Experiment gives USb2 (P4/nmm) an ordered moment of 1.9 μB (single crystal, for U, elastic neutron scattering).
Q: What does r2SCAN+rVV10 give for tetragonal USb₂ (uranium antimonide) in P4/nmm, no. 129?
A: The largest site-resolved magnetic moment is 2.26 μB, the saturation magnetic polarisation Js is 0.00 T, the abs(P(EF)) is 0.0 % and the energetic preference for ferromagnetism over the lowest-lying alternative ordering is -41 meV per magnetic atom.

Q: What does DFT (r2SCAN) give for trigonal EuAcO₂Se in P3m1, no. 156?
A: The largest site-resolved magnetic moment is 6.10 μB, the saturation magnetic polarisation Js is 0.67 T, the abs(P(EF)) is 98 % and the energetic preference for ferromagnetism over the lowest-lying alternative ordering is 5 meV per magnetic atom.